DFT results

At the r²SCAN level, MgCs2I3Cl (space group Immm) shows a D_calc of 3.996 g/cm^3, a ⟨d_NN⟩ of 3.082 Å, an a-axis lattice constant of 5.116 Å, a unit cell dimension b of 5.940 Å, a cell parameter along the c axis of 19.32 Å and an average Cl nearest-neighbor distance of 2.558 Å.
According to HISS, Cs2V2Br5Cl (space group Amm2) (remark: not the ground state) has an average electron effective mass of 0.85 m0.
At the HSE06 level, Al4NSb3 (space group I-42m) (+3% uniaxial strain along [110]) shows a theoretical min. direct gap of 0.821 eV, a strain-induced change in total energy of 6.458 meV/atom and a tension-positive uniaxial stress of 2.973 GPa.
According to GGA-PBEsol, NiFe2W (space group P4/mmm) (pressure: 2.5 GPa) has a net magnetic moment μ of 0.37 μB/atom.
At the GGA-PBEsol level, YVO4 (space group I41/amd) (+1.5% shear strain between [001] and [100]) shows a frequency of the lowest Γ-point optical mode (negative values denote imaginary frequencies) of 88.61 cm⁻¹.
At the r²SCAN level, LiNaTe (space group F-43m) shows a hole effective mass (harmonic mean over directions) of 0.637 m0.
According to r²SCAN, calcium peroxide (CaO2) (space group Pna2_1) ((001) in-plane biaxial strain of -1%) has an a-axis lattice constant of 6.966 Å, a unit cell dimension b of 3.545 Å, a cell parameter along the c axis of 5.964 Å, a D_calc of 3.251 g/cm^3, a ⟨d_NN⟩ of 1.780 Å and a shortest bond length from Ca to its first coordination sphere of 2.356 Å. As measured, CaO2 (Pna21) has a = 7.103, b = 3.594, c = 5.926 Å (synchrotron powder X-ray diffraction, on the paper's own axes). As measured, unstrained CaO2 (I4/mmm) has a density of 3.23 g/cm³.
At the HSE06 level, Be2HgZnS4 (space group Cm) (remark: without LO-TO splitting) shows a highest phonon wavenumber at q = 0 (without LO–TO splitting) of 588 cm⁻¹.
At the GGA-PBEsol level, strontium carbonate (SrCO3) (space group R3m) shows a hole effective mass (harmonic mean over directions) of 1.789 m0, a Hill shear modulus of 31.69 GPa, a polycrystalline Young's modulus (Hill) of 79.96 GPa, a single-crystal elastic constant C11 of 151.5 GPa and a single-crystal elastic constant C12 of 46.73 GPa. Measurements on SrCO3 (strontianite (aragonite type), Pnma) find a shear modulus of 32 GPa (single crystal, 298 K, aggregate from single-crystal stiffnesses, Brillouin spectroscopy).
According to HSE06, BiSnCu2Au2 (space group I4mm) (remark: without LO-TO splitting) has a highest phonon wavenumber at q = 0 (without LO–TO splitting) of 175 cm⁻¹.
At the GGA-PBEsol level, silver tantalate (AgTaO3) (space group C2/m) (remark: without LO-TO splitting) shows a highest phonon wavenumber at q = 0 (without LO–TO splitting) of 913 cm⁻¹.
At the DSH level, InNa2SbI3Br3 (space group P1) shows a theoretical VBM–CBM gap of 2.52 eV.
At the r²SCAN level, CaAl2As2 (space group R-3m) shows an average electron effective mass of 0.34 m0.
According to vdW-DF-C09, ScSeCl (space group F-43m) (remark: doubtful) has an average electron effective mass of 0.77 m0.
According to optB88-vdW, AlTi2Sb3 (space group P-4m2) has a theoretical VBM–CBM gap of 0.00 eV.
According to SevenNet-l3i5 (machine-learned potential), ordered Cd0.4Hg0.6Te (space group R3m) ((0001) in-plane biaxial strain of -3%) has a strain-induced change in total energy of 13.45 meV/atom and a mean in-plane normal stress in the tension-positive convention of -2.018 GPa.
According to vdW-DF2, ordered Ga0.5Al0.5S (space group P-6m2) has an average electron effective mass of 0.24 m0.
At the SevenNet-l3i5 (machine-learned potential) level, InCoTi2 (space group F-43m) shows a formation energy of -0.11 eV atom⁻¹.
At the HSE06 level, chalcopyrite copper gallium telluride (-1.5% uniaxial deformation along [110]) shows a frequency of the lowest Γ-point optical mode (negative values denote imaginary frequencies) of 57.47 cm⁻¹.
At the HSE06+D3(BJ) level, tin diselenide (SnSe2) (space group P6_3/mmc) shows an electronic density of states near the Fermi level (within about 0.2 eV) of 0.294 states/eV per atom.
According to GGA-PBEsol, Mo3NbHf2 (space group R-3m) has a frequency of the lowest Γ-point optical mode (negative values denote imaginary frequencies) of 136.1 cm⁻¹, a phonon-limited basal-plane resistivity at 300 K of 13.30 uOhm cm, a c-axis resistivity due to electron-phonon scattering at 300 K of 15.70 uOhm cm, an electron-phonon coupling constant λ of 0.293 and a conduction-electron mean free path at 300 K of 9.448 nm.
According to MS0, Ru2LaSrGe2 (space group P4mm) has an electronic density of states near the Fermi level (within about 0.2 eV) of 0.668 states/eV per atom.
At the GGA-PBEsol level, Rb2NaLi3H6 (space group C2) shows a static dielectric constant of 10.3.
At the LDA level, CaMg3Se4 (space group Cm) (at 2 GPa) shows an average volume per atom of 24.3 A^3/atom.
At the PET-OMat-S (machine-learned potential) level, Hf3ZrTi2N6 (space group P4/mmm) shows a K_0 of 253 GPa.
At the HSE06 level, CdZn4S3Te2 (space group R3m) (+1.5% biaxial strain in the (11-20) plane) shows a theoretical min. direct gap of 1.091 eV, a strain-induced change in total energy of 3.621 meV/atom and a mean in-plane normal stress in the tension-positive convention of 1.563 GPa.
At the EAM (force field) level, A15 AuTa3 (space group Pm-3n) ((001) in-plane biaxial strain of +0.5%) (remark: without LO-TO splitting) shows a highest phonon wavenumber at q = 0 (without LO–TO splitting) of 199 cm⁻¹.
According to SOGGA, HfWO4 (space group I41md) has an average volume per atom of 11.7 A^3/atom.
According to PET-MAD-S 1.6 (machine-learned potential), BiZn2Sr2SbF2 (space group P4mm) has a frequency of the lowest Γ-point optical mode (negative values denote imaginary frequencies) of 51.42 cm⁻¹.
At the GGA-PBEsol level, ordered MoGe0.5Si1.5 (space group C2) shows a theoretical VBM–CBM gap of 0.00 eV.
According to BEEF-vdW, LaCd4Ba (space group F-43m) has an electronic density of states near the Fermi level (within about 0.2 eV) of 0.815 states/eV per atom.
According to PET-OMAD-S (machine-learned potential), ordered In2.5Ga0.5S4 (space group I-4) (remark: without LO-TO splitting) has a highest phonon wavenumber at q = 0 (without LO–TO splitting) of 324 cm⁻¹.